How well do first-principles methods describe MnCl2·H2O (Pnma)?

### Volume
| source | value | notes |
|---|---|---|
| HSE | 16.53 Å³/atom | calculated |
| GGA-PBEsol | 15.35 Å³/atom | calculated |
| SevenNet-l3i5 (machine-learned potential) | 17.02 Å³/atom | calculated |
| r2SCAN+rVV10 | 15.39 Å³/atom | calculated |
| r²SCAN | 15.91 Å³/atom | calculated |
| r2SCAN+U+rVV10 | 15.54 Å³/atom | calculated |
| expt. | 16.02 Å³/atom | 298 K, diffraction |
| expt. | 16.01 Å³/atom | 298 K, diffraction |

### Formation energy
| source | value | notes |
|---|---|---|
| r²SCAN | -1.358 eV/atom | calculated |
| r2SCAN+rVV10 | -1.387 eV/atom | calculated |
| HSE | -1.357 eV/atom | calculated |
| r2SCAN+U+rVV10 | -1.381 eV/atom | calculated |
| GGA-PBEsol | -1.089 eV/atom | calculated |
| expt. | -789.6 kJ/mol for MnH2Cl2O, or -1.364 eV/atom | formation enthalpy, 298 K, quoted from the National Bureau of Standards tables |